First-principles data

Formula	Symmetry	Case	Functional	Calculated smallest direct gap [eV]	observed
Cs$_{2}$KRbTe$_{6}$	Cm	-	PBE0	2.016	-
Cs2TiF2Br2Cl2	Fmmm	-	HSE06	3.256	-
H$_{8}$Sn	I-4m2	at 1 GPa	GW (G0W0 from HSE06)	8.770	-
In$_{2}$O$_{3}$	Pnma	-	HSE06	1.685	In2O3 (bixbyite, Ia-3): band gap 2.9 eV
C$_{7}$H$_{5}$F$_{2}$NO	P2$_{1}$	at 6 GPa	HSE06+D3(BJ)	4.559	-
C$_{28}$H$_{26}$Pb$_{2}$	P-1	-	HSE06+D3	1.487	-
KAuH3	I4/mmm	-	LDA	1.666	-
Br$_{4}$Cl$_{2}$CsLiTe	C2	at 2 GPa	GW (G0W0 from r2SCAN)	4.361	-
α-N	Pa-3	-	r2SCAN50	13.59	N2 (Pa-3): optical gap 8.5 eV (film, 6 K, VUV absorption)
CaO$_{6}$Pb$_{2}$Zr	P4mm	-	SCAN	1.929	-
S$_{2}$Sn	-	atomically thin sheet, +1.2% biaxial strain in its plane	HSE06@PBE	2.687	-
C$_{14}$H$_{14}$N$_{4}$O$_{4}$	P-1	at 2 GPa	RS-DDH	4.271	-
MoO$_{8}$WZr	Cm	+0.75% uniaxial strain along [010]	HSE06	4.221	-
PbAl2O4	P21/m	on the lattice of CaAl2O4	HSE06	4.326	-
ordered Rb$_{0.8}$Cs$_{0.2}$I	Immm	-	TPSSh	5.027	-
Ba$_{2}$La$_{2}$O$_{5}$	P2$_{1}$/c	+1.5% biaxial strain in the (001) plane	PBE0	6.005	-